First-principles data

* In2GaAs3 (space group I-4m2), -2.4% biaxial strain in the (001) plane, other dimensions held: PET-OMat-S (machine-learned potential) energy relative to the unstrained cell 12.07 meV/atom, mean in-plane stress, positive in tension -3.064 GPa
* YTaO4 (space group P-4m2), at 2.5 GPa: GW (G₀W₀@PBE) calculated smallest direct gap 4.168 eV [expt.: YTaO4 (C2/c) at ambient pressure: optical gap 5.0 eV (single crystal, absorption edge from Tauc plots of polarized transmittance)]
* Ga₄S₃Se (space group P-6m2): PET-OMat-S+D3(BJ) (machine-learned potential) shear modulus (Hill average) 22.71 GPa, Young's modulus (Hill average) 55.95 GPa, highest zone-centre vibration of the computed cell 348.8 cm⁻¹, energy relative to the P3m1 order -0.262 meV/atom
* GaP₂Rb₃ (space group C2/c): PET-OMat-S (machine-learned potential) lowest optical phonon at the zone centre (negative if imaginary) 16.97 cm⁻¹